[HSE06] amorphous Si2N2O, N vacancy (remark: this method missed its lab check in oxides; a learned potential made the glass): standard deviation over sites of the vertical charge transition level above the VBM, charge 0 to +1 = 0.53 eV
[r²SCAN] NbRhPtCu [I-4m2]: electric field gradient (EFG) V_zz at rhodium nuclei = 1.45 ×10²¹ V/m²
[r²SCAN] Sc2Pt intermetallic [Pnma]: electric field gradient (EFG) V_zz at platinum nuclei = 15.8 ×10²¹ V/m², asymmetry parameter of the electric field gradient at Pt = 0.61
[HSE06 + spin-orbit coupling] SrAlO(BO3) [Pccn], holes (remark: The holes are so heavy that they may hop rather than move in bands, which the calculation assumes): peak thermoelectric power factor per relaxation time at 300 K = 9.9 ×10¹⁰ W/(m K² s), peak thermoelectric power factor per relaxation time at 600 K = 9.9 ×10¹⁰ W/(m K² s)
[GW (G₀W₀@r2SCAN)] Y3CuSnS7 [P63]: calculated minimum vertical gap between the valence and conduction bands = 2.79 eV, calculated band gap in the presence of spin-orbit coupling = 2.78 eV, calculated min. direct gap (incl. SOC) = 2.78 eV
[r²SCAN] La2O2(CO3) [C2/c], at 300 K: phononic part of the thermal conductivity for heat flow along the crystallographic a axis = 2.7 W/m-K, κ_L,b = 2.7 W/m-K, c-axis lattice thermal conductivity = 2.8 W/m-K
[r2SCAN+U] CuHgNiF6 [P42nm]: electric field gradient (EFG) V_zz at mercury nuclei = -15.4 ×10²¹ V/m², asymmetry parameter of the electric field gradient at Hg = 0.87
[r2SCAN with HSE06 band edges] palmierite-type Ba3V2O8, substitutional Si impurity at the vanadium site (Si_V), in the growth that favours it most: defect formation energy at mid-gap = 0.29 eV
[r2SCAN + spin-orbit coupling] CrOF [P2_1/c]: anisotropy constant K = 0.066 MJ/m³, MAE = 0.013 meV per magnetic atom
[r2SCAN shifted to the HSE06 gap] NaIrF6 [R-3]: α at 589 nm (direct transitions only) = 8.9 per μm
[GW (G₀W₀@r2SCAN)] CuZn2AlS4 [I-42m]: calculated minimum vertical gap between the valence and conduction bands = 3.31 eV, calculated band gap in the presence of spin-orbit coupling = 3.30 eV, calculated min. direct gap (incl. SOC) = 3.30 eV
[r2SCAN shifted to the HSE06 gap] Li3Sc3USe8 [R-3m]: α at 589 nm (direct transitions only) = 14 per μm
[r2SCAN+rVV10] CaIr4Bi12 [Im-3]: electric field gradient (EFG) V_zz at iridium nuclei = 1.08 ×10²¹ V/m², asymmetry parameter of the electric field gradient at Ir = 0.00, magnitude of C_Q(Ir) = 21.3 MHz, highest Ir NQR frequency = 10.6 MHz
[r²SCAN] PdAu2Sn3 intermetallic [R-3c], 197Au Mössbauer spectrum: Mössbauer quadrupole splitting of gold = -1.62 mm/s, electric field gradient (EFG) V_zz at gold nuclei = -15.3 ×10²¹ V/m², asymmetry parameter of the electric field gradient at Au = 0.00
[r2SCAN + spin-orbit coupling] Ag2FeGaO4 (silver iron gallium oxide) [P-3m1]: orbital magnetic moment of iron with spins along [−0.16 −0.32 1] = 0.019 μ_B, iron orbital moment m_orb for S ∥ a = 0.015 μ_B
[evGW0] Ag2GeS3 [Cmc21], on the r2SCAN structure: calculated E_gap = 2.07 eV; vs experiment: band gap 1.98 eV (optical absorption edge)
[r²SCAN] Ba2AuSi3 (barium gold silicide) [Fmmm], 197Au Mössbauer spectrum: Mössbauer quadrupole splitting of gold = 5.02 mm/s, electric field gradient (EFG) V_zz at gold nuclei = 47.3 ×10²¹ V/m², asymmetry parameter of the electric field gradient at Au = 0.06
[r2SCAN+rVV10] Ba2PrPaS6 (barium praseodymium protactinium sulfide) [P2_1/c] (remark: 4f levels left out): formation enthalpy with spin-orbit coupling = -2.285 eV atom⁻¹
[r2SCAN+U+rVV10 shifted to the HSE06 gap] FeCl2 (iron chloride) [C2/m]: direct optical absorption onset E_onset at 1 μm⁻¹ = 3.64 eV, calculated absorption onset relative to the band gap = 0.61 eV, direct optical absorption onset E_onset at 10 μm⁻¹ = 5.24 eV, α at 589 nm (direct transitions only) = 0.00 per μm, theoretical maximum power conversion efficiency of a 0.5 μm thick solar cell from direct absorption = 1.3 %
[HSE06] SrRhIrO6 (strontium rhodium iridium oxide) [P312]: maximum absolute local magnetic moment on Ir (atomic-sphere integration) = 1.06 μ_B, maximum absolute local magnetic moment on Rh (atomic-sphere integration) = 0.57 μ_B, maximum absolute local magnetic moment on O (atomic-sphere integration) = 0.31 μ_B
[r2SCAN with hybrid band edges] amorphous Al0.7Zn0.3O1.35/4H-SiC gate stack (remark: a learned potential made the glass; this method failed a lab check: barrier for electrons): conduction-edge offset (Al0.7Zn0.3O1.35 relative to 4H-SiC) = -0.015 eV
[r2SCAN+rVV10] BaIrAuSb2 [P4/nmm]: electric field gradient (EFG) V_zz at iridium nuclei = -9.52 ×10²¹ V/m², asymmetry parameter of the electric field gradient at Ir = 0.00
[r2SCAN + spin-orbit coupling] tetragonal perovskite KMnF3 [I4/mcm]: orbital moment of Mn for c-axis magnetisation = 0.002 μ_B, manganese orbital moment m_orb for S ∥ a = 0.002 μ_B
[r2SCAN+rVV10] La2SiO5(100) [P2_1/c]/SiO2(01-11) [P3_221] interface: work of separation W_sep = 1.07 J m-2, potential step due to the interface dipole = -0.95 eV
[r2SCAN + spin-orbit coupling] Sr5Fe4WO15 [C2/m]: orbital magnetic moment of tungsten with spins along [0.31 0 1] = -0.001 μ_B, orbital magnetic moment of tungsten with spins along [2 0 −3] = -0.003 μ_B
[r2SCAN + spin-orbit coupling] InTaO3 [C2/m]: intrinsic σ/τ along the most conductive axis at 900 K = 5e-05 ×10¹⁸ per Ω m s, second-largest eigenvalue of the σ/τ tensor at zero doping and 900 K = 4.8e-05 ×10¹⁸ per Ω m s, smallest eigenvalue of the σ/τ tensor at zero doping and 900 K = 2.3e-05 ×10¹⁸ per Ω m s
[r2SCAN + spin-orbit coupling] Zr3CoC [Cmcm]: anisotropy constant K = 0.047 MJ/m³, MAE = 0.025 meV per magnetic atom
[r²SCAN] Zr2Ir3PtSi4 [P-4m2]: electric field gradient (EFG) V_zz at platinum nuclei = -8.54 ×10²¹ V/m², asymmetry parameter of the electric field gradient at Pt = 0.00
[r2SCAN+rVV10 and r2SCAN] Mg2In2Te5 (magnesium indium telluride) [P-3m1]: polaron effective mass m_p* (holes) = 1.7 mₑ
[GW (G₀W₀@r2SCAN)] Ag2SeO3 [P2_1/c]: calculated E_gap = 3.85 eV; vs experiment: band gap 3.72 eV (powder, diffuse reflectance)
[r²SCAN] Ba2BiF8 (barium bismuth fluoride) [Imm2]: Ba 5p electron count per atom (filled states) = 5.9, mean energy of the filled barium 5p states measured from the valence band edge = -9.54 eV, Bi 6s electron count per atom (filled states) = 1.5, mean energy of the filled bismuth 6s states measured from the valence band edge = -7.90 eV, Bi 6p electron count per atom (filled states) = 0.9, mean energy of the filled bismuth 6p states measured from the valence band edge = -4.62 eV
[r²SCAN] Mg3Pd12Au intermetallic [P4/mmm], 197Au Mössbauer spectrum: Mössbauer quadrupole splitting of gold = 0.08 mm/s